{"compound": "TiNiCu4Al2", "space_group": "Pmmm, #47", "system": "neutral antisite Ni on the Al sublattice (NiAl) (next to 2 Al, 8 Cu and 2 Ti), 32-atom cell", "method": "DFT-LDA", "density of electronic states g(E) within roughly 0.4 eV on either side of the Fermi level [states/eV per atom]": 0.629}
{"compound": "CsMg2Zn2As3", "space_group": "P-4m2, #115", "system": "K dopant on a Cs site (KCs), 1 in 4", "method": "r2SCAN+D4", "theoretical widest gap in the density of states around E_F [eV]": 1.314, "theoretical electronic gap between occupied and empty levels [eV]": 1.314}
{"compound": "La3MnGaS7", "space_group": "P6_3, #173", "method": "BEEF-vdW", "remark": "not the ground state; doubtful: it includes the strain energy of another functional's geometry", "enthalpy of formation [eV atom⁻¹]": -1.8}
{"compound": "ScFe4Si2", "space_group": "P42/mnm", "system": "(001) surface, 5.6 Å film", "method": "GGA-PBEsol", "magnetic moment [μB per atom]": 1.0}
{"compound": "Sc4Zn3Al", "space_group": "R-3m", "method": "r²SCAN", "density of electronic states g(E) within roughly 0.2 eV on either side of the Fermi level [states/eV per atom]": 0.675}
{"compound": "TlMo2O2Cl7", "space_group": "P-1, #2", "system": "neutral antisite Tl on the Mo sublattice (TlMo) (5-fold site), 24-atom cell", "method": "GGA-PBEsol", "net μ_spin per cell [μ_B]": 1}
{"compound": "Zr4ZnIn", "space_group": "C2/m, #12", "system": "(110) slab, 10.9 Å film", "method": "r²SCAN", "density of electronic states g(E) within roughly 0.2 eV on either side of the Fermi level [states/eV per atom]": 0.674}
{"compound": "In6GaAs2Sb5", "space_group": "Cm", "system": "neutral Sb-on-As antisite (next to 1 Ga and 3 In), 42-atom cell", "method": "r2SCAN+D3(BJ)", "theoretical electronic gap between occupied and empty levels [eV]": 0.000}
{"compound": "La2Au2Ga", "space_group": "P4/mbm, #127", "method": "r²SCAN", "enthalpy of formation [eV atom⁻¹]": -0.8}
{"compound": "LiNbO3-type MgTiO3", "space_group": "R3c, #161", "system": "Cd dopant on a Ti site (CdTi), 1 in 8", "method": "evGW0@r2SCAN", "theoretical widest gap in the density of states around E_F [eV]": 3.790, "theoretical electronic gap between occupied and empty levels [eV]": 1.848, "observed": "undoped MgTiO3 (geikielite, R-3): band gap = 3.7 eV"}
{"compound": "Ca2TiPt3Si4", "space_group": "P-4m2, #115", "system": "neutral Si self-interstitial (Si_{i}), 30-atom cell, from the pure elements", "method": "GGA-PBEsol", "defect formation enthalpy ΔH_f [eV]": 1.6}
{"compound": "Cd3Hg3S4Te2", "space_group": "P3m1, #156", "system": "I dopant on a Te site (ITe) (site 1 of 2), 1 in 6", "method": "PET-OMat-S+D3(BJ) (machine-learned potential)", "energy of substitution [eV]": -0.6}
{"compound": "Ga4NP2Sb", "space_group": "P3m1, #156", "system": "(11-20) slab, 9.5 Å film", "method": "r²SCAN", "electron affinity χ [eV]": 3.8}
{"compound": "WTa4Nb2", "space_group": "Cm", "method": "GGA-PBEsol", "enthalpy of formation [eV atom⁻¹]": 0.0}
{"compound": "SrZrGeO5", "space_group": "C2/c, #15", "system": "Bi dopant on a Zr site (BiZr), 1 in 4", "method": "r²SCAN", "cell parameter a [Å]": 7.006, "unit cell dimension b [Å]": 9.438, "unit cell dimension c [Å]": 7.569, "⟨d_NN⟩ (dopant site, 6-fold coordination) [Å]": 2.229, "volumetric strain based on volume per atom [%]": 1.702}
{"compound": "AgInGeSe4", "space_group": "I-4", "system": "neutral In vacancy, 35-atom cell", "method": "GW (G0W0 from r2SCAN)", "remark": "doubtful", "theoretical widest gap in the density of states around E_F [eV]": 1.038, "observed": "undoped AgInGeSe4 (tetragonal): band gap = 1.58 eV"}
{"compound": "β-AgI", "method": "GGA-PBEsol", "cell parameter a [Å]": 4.558, "unit cell dimension c [Å]": 7.449, "ρ_calc [g/cm3]": 5.818, "average nearest-neighbor distance [Å]": 2.791, "avg. distance from Ag to its 4 NNs [Å]": 2.792, "observed": "a = 4.596, c = 7.518 Å (single crystal, 295 K, single-crystal X-ray diffraction), density = 5.68 g/cm³ (iodyrite)"}
{"compound": "V2CoNi3", "space_group": "C2", "method": "MACE-MPA-0 (machine-learned potential)", "K_0 [GPa]": 209}
{"compound": "Pt2SSe3", "space_group": "Pm, #6", "system": "two-dimensional (2D) nanosheet, 1 layer", "method": "rVV10", "remark": "doubtful", "ionization potential [eV]": 6.0}
{"compound": "BaLa2SnO6", "space_group": "P2_1/c, #14", "system": "(001) slab, 8.7 Å film", "method": "r²SCAN", "surface energy σ [J/m2]": 1.2}
{"compound": "Pd3ZnIn2", "space_group": "P4/mmm, #123", "system": "Ni dopant on a Pd site (NiPd) (next to 4 In, 6 Pd and 4 Zn), 1 in 12", "method": "PET-OMat-S (machine-learned potential)", "energy of substitution [eV]": 0.9}
{"compound": "In2Ga3Al2Sb7", "space_group": "Imm2, #44", "system": "neutral antisite Al on the Sb sublattice (AlSb) (site 5 of 7), 28-atom cell, from the pure elements", "method": "r²SCAN", "remark": "doubtful", "defect formation enthalpy ΔH_f [eV]": 1.7}
{"compound": "Au3Ag4Sn2", "space_group": "C2/m, #12", "method": "r²SCAN", "enthalpy of formation [eV atom⁻¹]": 0.0}
{"compound": "LaTiNi2Ge2", "space_group": "P-3m1, #164", "method": "SevenNet-l3i5 (machine-learned potential)", "enthalpy of formation [eV atom⁻¹]": -0.8}
{"compound": "TiIrGe", "space_group": "Pnma, #62", "system": "(010) slab, 5.9 Å film", "method": "HSE", "WF [eV]": 4.4}
{"compound": "Nb2VCr21", "space_group": "C2/m", "method": "GGA-PBEsol", "density of electronic states g(E) within roughly 0.4 eV on either side of the Fermi level [states/eV per atom]": 0.674, "G_VRH [GPa]": 116.1, "Hill Young's modulus E_H [GPa]": 303.6, "maximum zone-centre vibrational frequency of the computational cell [cm⁻¹]": 350.7, "E_mix (ref. VCr7 and NbCr7, both P4/mmm) [meV per atom]": 2.858, "VRH Poisson's ratio": 0.308}
{"compound": "Sn2Si5Ge7", "space_group": "I-4m2, #119", "system": "Sb dopant on a Sn site (SbSn), 1 in 4", "method": "r²SCAN", "theoretical widest gap in the density of states around E_F [eV]": 0.396, "theoretical electronic gap between occupied and empty levels [eV]": 0.000}
{"compound": "Cd2Zn2SeTe3", "space_group": "P3m1, #156", "method": "r²SCAN", "cell parameter a [Å]": 4.386, "unit cell dimension c [Å]": 14.56}
{"compound": "Sc2Sn3Bi", "space_group": "I4_1/amd, #141", "system": "neutral Sc self-interstitial (Sc_{i}), 24-atom cell", "method": "r2SCAN+SOC", "density of electronic states g(E) within roughly 0.4 eV on either side of the Fermi level [states/eV per atom]": 0.477}
{"compound": "BaAu3Ge", "space_group": "C2/m, #12", "system": "As dopant on a Ge site (AsGe), 1 in 6", "method": "HSE", "density of electronic states g(E) within roughly 0.4 eV on either side of the Fermi level [states/eV per atom]": 0.348}
{"compound": "Sn5S6Se4", "space_group": "Cm, #8", "system": "Ga dopant on a Sn site (GaSn) (next to 6 S), 1 in 10", "method": "r2SCAN+D3(BJ)", "energy of substitution [eV]": 0.9}
{"compound": "Ca2PdNiAs4", "space_group": "Pm, #6", "method": "r²SCAN", "cell parameter a [Å]": 4.270, "unit cell dimension b [Å]": 4.514, "unit cell dimension c [Å]": 8.502, "ρ_calc [g/cm3]": 5.706, "average nearest-neighbor distance [Å]": 2.579, "avg. distance from Ca to its 15 NNs [Å]": 3.293}